Benchmark for Na3AlS3 (P21/c)

Volume: calculated: r²SCAN 22.04 Å³/atom | expt.: 22.22 Å³/atom (diffraction)